tetragonal MoCo2B2 in I4/mmm; DFT-PBEsol (remark: without LO-TO splitting); top optical phonon: 714 cm⁻¹
cubic Nb3W in Pm-3n, sheared by +3.38% between the [001] and [110] axes; DFT-PBEsol (remark: without LO-TO splitting); top optical phonon: 259 cm⁻¹
monoclinic WMo2C3 in Cm; DFT-PBEsol (remark: without LO-TO splitting); top optical phonon: 691 cm⁻¹
hexagonal SiGe in P-6m2; Tersoff (force field) (remark: without LO-TO splitting); top optical phonon: 503 cm⁻¹ [lab value: Si0.5Ge0.5 (diamond-type random alloy, Fd-3m): highest zone-centre phonon = 490 cm⁻¹ (film, 300 K, Raman scattering)]
orthorhombic CdZnS2 in Pmn21; DFT-r2SCAN (remark: without LO-TO splitting); top optical phonon: 321 cm⁻¹
rhombohedral KAg2InCl6 in R-3; PET-OMAD-S+D3(BJ) (machine-learned potential) (remark: without LO-TO splitting); top optical phonon: 269 cm⁻¹
monoclinic magnesium sesquicarbide in C2/m, ε_biax = -1.5% in the (100) plane; DFT-r2SCAN (remark: without LO-TO splitting); top optical phonon: 1735 cm⁻¹
cubic La6LuScO2 in Fm-3m, ε_biax = +1% in the (001) plane; DFT-PBEsol (remark: without LO-TO splitting); top optical phonon: 347 cm⁻¹
D019 MoRh3 in P63/mmc; PET-OMat-S (machine-learned potential) (remark: without LO-TO splitting); top optical phonon: 251 cm⁻¹
BaZnMgTe3 in Cmcm; DFT-PBEsol (remark: without LO-TO splitting); top optical phonon: 285 cm⁻¹
Sc2SeS in R-3m; SOGGA (remark: without LO-TO splitting); top optical phonon: 362 cm⁻¹
Nb2Pd in Fmmm, +1% biaxial strain in the (100) plane, other dimensions held; DFT-PBEsol (remark: without LO-TO splitting); top optical phonon: 221 cm⁻¹
orthorhombic Ni6FeSb in Cmmm; DFT-PBEsol (remark: without LO-TO splitting); top optical phonon: 294 cm⁻¹
trigonal NaFeO6Br in P312, in the unit cell of NaFeO6I; DFT-r2SCAN (remark: without LO-TO splitting); top optical phonon: 685 cm⁻¹
cubic barium metasilicate in Pm-3m, in the unit cell of SrSiO3; DFT (LDA) (remark: without LO-TO splitting); top optical phonon: 633 cm⁻¹
tetragonal Ga2AlAsSb2 in I-4m2, uniaxially strained by -3% along [110], zero transverse strain; PET-OMat-S (machine-learned potential) (remark: without LO-TO splitting); top optical phonon: 252 cm⁻¹